DFT results

BaNiF4 [Cmc21] by r2SCAN+U -> mean atomic volume 15 Å3/atom; vs measured: volume = 14.59 Å³/atom (296 K, diffraction)
NaY(CO3)2 [C2/c] by r2SCAN -> density of states effective mass for electrons 1.2 m₀, Nc at 300 K 3.4e+19 cm^-3, ΔE to next CB 0.76 eV, hole effective mass 2.8 m₀, density-of-states mass md* for holes 4.1 m₀, hole effective density of states (Nv) at 300 K 2.1e+20 cm^-3
C10H6Cd2O10 [C2/c] by r2SCAN+rVV10 shifted to the HSE06 gap -> refractive index (589 nm, 32° from c) 1.71, nb(589 nm) 1.90, index of refraction at 589 nm along a principal axis tilted 10° from a 1.93
LiVF3 [R3c] by r2SCAN+U -> hole effective density of states (Nv) at 300 K 5.3e+20 cm^-3, splitting between the top valence band and the next same-spin band 0.04 eV